monoclinic Ga1 In1 N4 Sc1 Y1 in Pm, no. 6
functional: PET-MAD-S 1.6 (machine-learned potential)
polycrystalline shear modulus in the Voigt-Reuss-Hill approximation: 44.40 GPa
Hill-averaged Young's modulus: 120.1 GPa
ω_max(Γ) of the simulation cell: 640.8 cm⁻¹
energy of mixing ΔE_mix (reference states: Sc2InGaN4 and Y2InGaN4, both in space group Amm2): 12.72 meV per atom
Hill-averaged Poisson ratio: 0.352
polycrystalline longitudinal sound velocity: 6.106 km/s

Rh2Zn4GeSi in P-6m2
functional: PBEsol
compression modulus: 147 GPa

Na2LiAg3C6 in R32, +2.25% uniaxial strain along [11-20], other dimensions held
functional: PBEsol+D3
strain energy per atom: 0.881 meV per atom
σ (uniaxial, tension positive): 0.654 GPa

MgHgZnCdTe4 in Cm, -1% biaxial strain in the (010) plane
functional: SevenNet-l3i5 (machine-learned potential)
strain energy per atom: 1.108 meV per atom
⟨σ∥⟩ (tension positive): -0.510 GPa

monoclinic C1 N1 Nb1 Ti1 in P21/m, no. 11
functional: PBEsol
remark: without LO-TO splitting
top zone-centre optical mode: 679 cm⁻¹

tetragonal Ag1 As2 Ga3 Se2 in P-4m2, no. 115
functional: r²SCAN+D3(BJ)-ATM
harmonic average of the effective mass of holes over crystal directions: 0.158 m0

cubic Cr1 Cu3 in Fm-3m, no. 225
functional: AM05
remark: not the ground state
volume per atom: 12.1 Å3/atom

Si5CGe4 in I-4m2, at 3 GPa
functional: r2SCAN
ΔV/V: -2.872 %

hexagonal ordered Mg2PtIn0.5Al0.5 in P-6m2, no. 187
functional: HSE06
lowest zone-center optical phonon frequency (negative if imaginary): 62.00 cm⁻¹

cubic Ag1 Au4 Zr1 in F-43m, no. 216
functional: r2SCAN
density ρ: 14.57 g/cc
mean nearest-neighbour distance: 2.863 angstrom
lattice constant a: 7.663 angstrom
average Au-site bond length (6 nearest neighbors): 2.709 angstrom

trigonal O1 Zn1 in P3m1, no. 156
functional: HSE06
remark: without LO-TO splitting
top zone-centre optical mode: 578 cm⁻¹
experiment: O1 Zn1 (P63mc): highest zone-centre phonon 551.7 cm⁻¹ (single crystal, 10 K, inelastic neutron scattering)

orthorhombic ordered Sn0.5Si0.125Ge0.375 in Pmm2, no. 25
functional: rSCAN
remark: doubtful: it includes the strain energy of another functional's geometry
formation energy per atom: 0.11 eV atom⁻¹

Hg3Mg3S5Te in P3m1, on the lattice of Cd3Mg3S5Te
functional: PBEsol
lowest zone-center optical phonon frequency (negative if imaginary): 10.33 cm⁻¹

orthorhombic Be1 Se1 Te1 Zn1 in Pmm2, no. 25, uniaxial strain ∥ [001]: +1.5%, transverse dimensions constant
functional: HSE06
theoretical Eg (direct): 2.307 eV

ScAlN2 in P-4m2, +2% biaxial strain in the (110) plane
functional: r2SCAN
strain energy per atom: 4.704 meV per atom
⟨σ∥⟩ (tension positive): 2.989 GPa

orthorhombic ordered CaS0.25Se0.75 in Cmmm, no. 65, -1.2% isotropic strain within the (001) plane
functional: r2SCAN
static relative permittivity: 10.8